DFT results

| formula | space group | case | theory | remark | result | experiment |
|---|---|---|---|---|---|---|
| V3SnO8 | P2, #3 | - | PBEsol | - | V/N 10.2 Å³/atom | - |
| AgBiS2 | R3m, #160 | - | HSE06 | - | calculated band gap E_g 2.15 eV | AgBiS2 (alloy, Fm-3m): band gap 0.79 eV (photothermal deflection spectroscopy) |
| Ba3SrFe2Se9 | P3m1, #156 | at 1.5 gigapascals | SOGGA | not the ground state | net magnetic moment μ 0.01 Bohr magnetons per atom | - |
| MnRu2Li | Fm-3m, #225 | - | r2SCAN | not the ground state; doubtful | E_form 0.17 eV atom⁻¹ | - |